First-principles data

Within DD-r²SCANH, Cd2Sb2O7 (Fd-3m) is found to have a computed band gap of 3.2 eV.
Cs2CaCd2S4 (C2/m) was studied in evGW0@r²SCAN, where its computed band gap equals 3.6 eV.
ordered Mg0.5Cd0.5Be2Te3 (P3m1, trigonal) was studied in HSE06, where its computed band gap equals 2.1 eV.
ordered Cs2AgP0.5As0.5 (Amm2, orthorhombic) was studied in r2SCAN, where its computed band gap equals 1.3 eV.
MgGeN2 (R-3m, rhombohedral) (+1% uniaxial deformation along [11-20], cell otherwise fixed) was studied in PBEsol+D3, where its computed band gap equals 2.3 eV. As measured, MgGeN2 (Pna21) has a band gap of 4.28 eV (film, optical transmittance).
Within TASK, Ga4SnSb2Te (I-42m) is found to have a computed band gap of 0.7 eV.
ordered Hf0.5Ti0.5Se2 (P2/m, monoclinic) (under biaxial strain of +1% in the (100) plane) was studied in rVV10, where its computed band gap equals 0.0 eV.
NiAs-type IrSn (P63/mmc) (+1.5% biaxial strain in the (11-20) plane, other dimensions held) was studied in r2SCAN, where its computed band gap equals 0.0 eV.
MnGa4 intermetallic (Im-3m, cubic) (under biaxial strain of -1% in the (001) plane) was studied in PBEsol, where its computed band gap equals 0.0 eV. Experiment gives unstrained MnGa4 (Im-3m) a band gap of 0 eV (a metal, no gap).
Within HSE06, Ge3N4 (I-43d, cubic) is found to have a computed band gap of 3.5 eV.
Within rSCAN, scandium nitride (Sc3N2) (P-3m1, trigonal) (under biaxial strain of +1.5% in the (0001) plane) is found to have a computed band gap of 0.0 eV.
Within r²SCAN+rVV10, strontium gallium aluminum silicide (Sr2Ga3Al4Si) (P-4m2, tetragonal) is found to have a computed band gap of 0.0 eV.
Within PBEsol, tantalum niobium tungsten carbide (TaNb2W3C3) (P3m1, trigonal) is found to have a computed band gap of 0.0 eV.
Pb3BeN2O (P4/mmm) was studied in HSE06, where its computed band gap equals 0.0 eV.
Within HSE03, τ-MnAl (P4/mmm, tetragonal) (under biaxial strain of -1.6% in the (110) plane) is found to have a computed band gap of 0.0 eV.
Cr3Al (Pm-3n) was studied in LDA, where its computed band gap equals 0.0 eV.
Within HSE12, gold silver indium antimonide (Au2Ag8InSb) (C2/m, monoclinic) is found to have a computed band gap of 0.0 eV.
Cd6Te5Se (P31m, trigonal) was studied in r²SCAN50, where its computed band gap equals 3.6 eV.
Within HSEsol+SOC, CoPSe (P2_13, cubic) (keeping the RhPSe lattice) is found to have a computed band gap of 1.5 eV.
Within HSE12, ordered BaTe0.75Se0.25 (Pm-3m, cubic) is found to have a computed band gap of 2.7 eV.
CoAlSi (P21/m) (at 9 GPa) was studied in PBEsol, where its computed band gap equals 0.0 eV.
Within SCAN, LuAg2In intermetallic (Fm-3m, cubic) (keeping the ScAg2In lattice) is found to have a computed band gap of 0.0 eV.
Within HISS, silver tantalum chloride (AgTaCl6) (R-3, rhombohedral) is found to have a computed band gap of 3.9 eV.
Within r²SCAN0, scandium indium selenide (ScIn3Se6) (R3m, rhombohedral) is found to have a computed band gap of 1.8 eV.
Al3N2P (Imm2, orthorhombic) (under biaxial strain of +0.8% in the (001) plane) was studied in TASK, where its computed band gap equals 0.5 eV.
Within LDA, ordered In0.375Ga0.625Sb (I-4m2, tetragonal) is found to have a computed band gap of 0.0 eV.
Within HISS+SOC, hafnium nickel titanium silicide (HfNiTi2Si4) (Pm, monoclinic) is found to have a computed band gap of 0.0 eV.
Ba2Cu intermetallic (I4/mmm, tetragonal) (keeping the Ba2Ag lattice) was studied in HSE06, where its computed band gap equals 0.0 eV.
Within HSE06, Pb2SSe (I41/amd) (at 3 GPa) is found to have a computed band gap of 0.6 eV. Experiment gives PbS0.5Se0.5 (alloy, Fm-3m) at ambient pressure a band gap of 0.33 eV (300 K).
Within OFR2, Ba2Mg3In intermetallic (R-3m, rhombohedral) is found to have a computed band gap of 0.0 eV.
Within MGGAC, ordered Ta3Te1.5S0.5 (Amm2, orthorhombic) (-1% axial strain in the [010] direction) is found to have a computed band gap of 0.0 eV.
beryllium lead sulfide (Be2PbS3) (P-3m1, trigonal) was studied in HISS, where its computed band gap equals 0.0 eV.